First-principles data

## PtMo3Se8 (space group Pmm2), V_{Se}^× center (site 1 of 4), 24-atom supercell
rVV10 results
electronic DOS in a window of about ±0.4 eV centered on the Fermi energy: 0.297 states/eV per atom

## PbLi2Sn (space group Fm-3m), (110) surface, 5.0 Å film
PET-OMat-S (machine-learned potential) results
surface energy per unit area: 0.40 J m⁻²

## rocksalt TaC (space group Fm-3m), (001) facet, film 17.9 angstroms in thickness
GGA-PBEsol results
calculated VBM–CBM gap: 0.00 eV

## D019 Fe3Ge (space group P63/mmc)
GGA-PBEsol results
net magnetization: 1.55 μ_B/atom
observed: net moment 1.5 μB/atom (by magnetisation measurements)